Computed values

Formula	Symmetry	System	Method	Remark	Result	experiment
BaPdO3	P6_3mc	[11-20] axis strained uniaxially by +2.4%	GW (G₀W₀@HSE06)	-	theoretical minimum direct band gap 4.139 eV	-
Cd2Zn3S2Te3	R3m	biaxially strained by +0.8% in the (0001) plane	HSE06	-	theoretical minimum direct band gap 1.006 eV; E(ε) − E(0) 1.033 meV atom⁻¹; average in-plane stress (tensile positive) 0.742 GPa	-
rock-salt BaO	Fm-3m	at 2 GPa	WC	-	theoretical minimum direct band gap 1.735 eV	BaO (NaCl type, Fm-3m) at ambient pressure: smallest direct gap 3.98 eV (single crystal, 2 K, direct gap at X point)
ordered Ga0.5Al0.5N	R3m	-	GW (G₀W₀@r2SCAN)	-	theoretical minimum direct band gap 4.353 eV	-
ordered In0.2Al0.8Sb	I-4	-	HSE06	-	theoretical minimum direct band gap 1.860 eV	-
anhydrous magnesium sulfate	Pmn2_1	-	TASK	-	theoretical minimum direct band gap 8.991 eV	-
InGaBAlAs4	Pm	lattice parameters set to InGaBAlP4 values	HSE12s	-	theoretical minimum direct band gap 0.729 eV	-
In2TeS4	C2/m	-2.25% biaxial strain parallel to (001), zero out-of-plane strain	LMBJ	-	theoretical minimum direct band gap 1.853 eV	-
ordered Ge0.375Si0.625	P-4m2	+3.6% biaxial strain parallel to (110), zero out-of-plane strain	HSE12s	-	theoretical minimum direct band gap 1.185 eV	-
ilmenite-type zinc tin trioxide	R-3	biaxially strained by +1.5% in the (0001) plane	DD-r2SCANH	-	theoretical minimum direct band gap 4.253 eV	unstrained ZnSnO3 (R-3): optical gap 3.7 eV (at an unstated temperature, by optical absorption)
K5AuP2	R-3m	-	HSE06	-	theoretical minimum direct band gap 1.853 eV	-
tetragonal silicon(IV) sulfide	I-42d	-	QSGW	-	theoretical minimum direct band gap 5.104 eV	-
Ga6SbAs5	Cm	-	HSE06	-	theoretical minimum direct band gap 0.935 eV	-
AgHSe	Aem2	biaxially strained by +3% in the (100) plane	HSE06+D3(BJ)	doubtful: it relaxed to a cell whose proportions differ from the given one's by over 8%	theoretical minimum direct band gap 2.719 eV; E(ε) − E(0) 1.513 meV atom⁻¹; average in-plane stress (tensile positive) 0.365 GPa	-
Mg2GeZnO4	Pmm2	-	HSE06	-	theoretical minimum direct band gap 3.284 eV; hole effective mass (harmonic mean over directions) 0.773 m_e	-
Li2NaTaS4	P-42m	+3% biaxial strain in the (001) plane	evGW@r2SCAN	-	theoretical minimum direct band gap 6.780 eV	-